trigonal elemental selenium, +1% strain applied along the [0001] axis by PET-MAD-S 1.6+D3(BJ) (machine-learned potential) -> cell volume per atom 27.5 Å^3/atom; vs lab value: unstrained Se (P3121): volume = 27.26 Å³/atom (diffraction)
Ca4TeSeF4 (space group Cmmm), +3% biaxial strain in the (001) plane by r²SCAN -> cell volume per atom 19.2 Å^3/atom
tetragonal KNaHgTe2 (space group I-4m2) by GGA-PBEsol (remark: doubtful: the gap is so narrow that the bands may be crossed or inverted) -> theoretical smallest direct gap 0.061 eV
tetragonal SrZrCu2 (space group P4/mmm) by DFT-LDA -> density of states N(E) averaged over approximately EF ± 0.2 eV 0.933 states/eV per atom, average band velocity magnitude at EF 3.001 10⁵ m/s
CoSn2 (space group I4/mcm) by r2SCAN+SOC -> cell volume per atom 18.0 Å^3/atom; vs lab value: volume = 18.42 Å³/atom (diffraction)
orthorhombic SnGe2Pb2 (space group Imm2) by PET-MAD-S 1.6 (machine-learned potential) -> lowest zone-center optical phonon frequency (negative if imaginary) 19.43 cm^-1
monoclinic Ge5Si3 (space group Cm), -2% biaxial strain parallel to (010) by PET-OMat-S (machine-learned potential) -> E_strain 9.252 meV per atom, mean in-plane stress σ∥ (positive = tensile) -3.337 GPa
triclinic KAgCdSeS (space group P-1) by r²SCAN -> cell volume per atom 27.8 Å^3/atom
Ta3NbCo4Ge4 (space group P-43m), +0.5% uniaxial strain along [110] by HSE -> cell volume per atom 15.0 Å^3/atom
Ti3Pt (space group Pm-3n), +2% biaxial strain in the (111) plane by MEAM (force field) -> E_strain 6.165 meV per atom, mean in-plane stress σ∥ (positive = tensile) 2.952 GPa
CdAl4Sb4S (space group R3m) by PET-OMat-S (machine-learned potential) (remark: without LO-TO splitting) -> top zone-centre optical mode 419 cm^-1
orthorhombic strontium gallate (space group Pnma) by GGA-PBEsol -> bulk modulus 168 GPa
ilmenite-type LiNbO3 (space group R-3), +2% biaxial strain in the (11-20) plane, other dimensions held by r²SCAN -> lowest zone-center optical phonon frequency (negative if imaginary) 130.3 cm^-1
rhombohedral Li7TaO6 (space group R3), -0.75% biaxial strain parallel to (11-20) by HSE06+BSE -> lowest direct exciton binding energy 1.901 eV, lowest bright exciton energy 4.824 eV, real part of the complex refractive index at 589 nm with excitonic effects 1.953
Y2InSi (space group Amm2) by optB88-vdW -> density of states N(E) averaged over approximately EF ± 0.2 eV 0.714 states/eV per atom
orthorhombic aluminium tetraoxycarbide (space group Cmc21), +0.75% strain applied along the [001] axis by CHGNet 0.3.0 (machine-learned potential) -> cell volume per atom 12.7 Å^3/atom; vs lab value: unstrained Al4CO4 (Cmc21): volume = 12.46 Å³/atom (diffraction)
tetragonal Ca2Ag2SeTeF2 (space group P4mm), constrained to the Sr2Ag2SeTeF2 lattice by GGA-PBEsol (remark: without LO-TO splitting) -> top zone-centre optical mode 252 cm^-1
tetragonal Cs2VOF5 (space group I4mm) by MACE-MPA-0 (machine-learned potential) -> VRH shear modulus G 2.69 GPa, Hill Young's modulus EH 7.52 GPa, C11 20.40 GPa, C12 7.51 GPa, C13 9.65 GPa, C33 18.53 GPa
BaCa4Te5 (space group C2/m), -1.5% biaxial strain in the (001) plane by MACE-MPA-0 (machine-learned potential) -> E_strain 3.624 meV per atom, mean in-plane stress σ∥ (positive = tensile) -1.121 GPa
AgSbF4 (space group P4/mmm) by TASK (remark: doubtful) -> directionally averaged hole effective mass (harmonic mean) 7.471 m_e
MgHg6Te7 (space group R3m) by GGA-PBEsol -> bulk modulus 41 GPa
tetragonal CsNaPdH2 (space group I4mm), (001) biaxial strain, ε∥ = +1.5%, ε⊥ = 0 by HSE -> theoretical smallest direct gap 1.635 eV
orthorhombic MgZr2O5 (space group Cmcm) by GGA-PBEsol -> εs 13.6
cubic Ba3PCl3 (space group Pm-3m) by DFT-LDA -> lowest zone-center optical phonon frequency (negative if imaginary) 40.53 cm^-1
trigonal Al3PAs2 (space group P3m1) by B1WC -> theoretical smallest direct gap 2.664 eV
wurtzite zinc monoxide, +2.4% biaxial strain parallel to (10-10) by GGA-PBEsol (remark: without LO-TO splitting) -> top zone-centre optical mode 516 cm^-1; vs lab value: ZnO (P63mc): highest zone-centre phonon = 552 cm⁻¹ (the silent B1 mode, at 10 K, by inelastic neutron scattering, on a single crystal)
Hf2ZrMoN4 (space group Pmmm) by DFT-LDA (remark: doubtful: it includes the strain energy of another functional's geometry) -> ΔHf -1.78 eV/atom
tetragonal LaLuCu2O2Te2 (space group P4mm), constrained to the LaLuCu2O2Se2 lattice by HSE -> theoretical smallest direct gap 2.100 eV
AsTeS (space group C2/m) by GGA-PBEsol -> cell volume per atom 27.6 Å^3/atom
Ru2AgCu5 (space group P4/mmm) by MS1 -> cell volume per atom 12.7 Å^3/atom
rhombohedral Al5AsSb4 (space group R3m), under +2.25% shear between [0001] and [11-20] by r²SCAN -> lowest zone-center optical phonon frequency (negative if imaginary) 40.06 cm^-1
trigonal HfZrS3Te (space group P3m1) by rVV10 -> cell volume per atom 24.9 Å^3/atom